compound, symmetry, case, functional, remark, result, expt.
RhTa, "Pmma, orthorhombic", -, PET-OMAD-S (machine-learned potential), -, formation energy -0.47 eV per atom, -
CrCu2GaO4, "C2/m, monoclinic", -, DFT (r2SCAN), doubtful, hole mass (harmonic mean over directions) 1.564 m_e, -
Cu3SbTe4, C2/m, -, MACE-MPA-0 (machine-learned potential), -, bulk modulus 44 GPa, -
Cu2O3Pb, "Cmmm, orthorhombic", -, hybrid DFT (HSE06), -, lowest optical phonon at the zone centre (negative if imaginary) -132.4 cm⁻¹, -
C3GeSnTi3, "Amm2, orthorhombic", -, DFT (PBEsol), -, formation energy 0.29 eV per atom, -
Al2InNP2, "Imm2, orthorhombic", -, DFT (PBEsol), -, bulk modulus 100 GPa, -
Al3GaP3Sb, "Cm, monoclinic", under 4 GPa, hybrid DFT (HSE06), -, volume 21.5 Å³ per atom, -
MgZn3O4, P-43m, -4.5% uniaxial strain along [001], DFT (r2SCAN), -, density 5.021 g/cm³; mean distance to the nearest neighbour 1.964 Å; shortest distance from O to its first shell of neighbours 1.957 Å; longest distance from O to its first shell of neighbours 1.977 Å; mean transverse strain 1.963 %, -
In4KRbTe4Tl2, "C2/m, monoclinic", in the RbKTl2Au4Te4 lattice, HISS, -, calculated smallest direct gap 0.547 eV, -
BaSbO3, R-3, on the lattice of BaBiO3, hybrid DFT (HSE06), -, calculated smallest direct gap 2.779 eV, "unstrained BaSbO3 (breathing-distorted cubic perovskite, Fm-3m): smallest direct gap 2.54 eV (powder, 300 K, diffuse reflectance spectroscopy)"
Na6S2Se, I4/mmm, -, HISS, -, calculated band gap 3.67 eV, -
CuH3Sr, "Cmc21, orthorhombic", -, DFT (PBEsol), -, bulk modulus 47 GPa, -
KLaO6Zr2, "P4/mmm, tetragonal", -, mBEEF, -, hole mass (harmonic mean over directions) 1.706 m_e, -
HfPt2Si2, "I4/mmm, tetragonal", -, MACE-MPA-0 (machine-learned potential), -, formation energy -0.78 eV per atom, -
BaCu2Rh, "R-3m, rhombohedral", -, BEEF-vdW, -, density of states within about 0.2 eV of the Fermi level 0.509 states/eV per atom; mean Fermi velocity 4.781 10⁵ m/s, -
chalcostibite copper antimony disulfide, -, (001) in-plane biaxial strain of -0.8%, DD-r2SCANH, -, calculated smallest direct gap 1.622 eV, "unstrained CuSbS2 (Pnma): smallest direct gap 1.45 eV (powder, diffuse reflectance)"